Simulation summary

Within PBE, MgCl2 (P42/mnm) (+2% biaxial strain in the (001) plane, other dimensions held) (remark: without LO-TO splitting) is found to have a highest zone-center phonon frequency of 307 cm⁻¹.
Within PET-OMat-S (machine-learned potential), Pb2CGe (R3m) (remark: without LO-TO splitting) is found to have a highest zone-center phonon frequency of 610 cm⁻¹.
RuSi2 (Fm-3m) (fixed CoSi2 cell) was studied in CHGNet 0.3.0 (machine-learned potential) (remark: without LO-TO splitting), where its highest zone-center phonon frequency equals 175 cm⁻¹.
In experiments on unstrained KLuS2 (R-3m), the highest zone-centre phonon is 287 cm⁻¹ (single crystal, 300 K, Raman). potassium lutetium sulfide (R-3m) (+3% (10-10) biaxial strain, out-of-plane dimension fixed) was studied in PBEsol (remark: without LO-TO splitting), where its highest zone-center phonon frequency equals 267 cm⁻¹.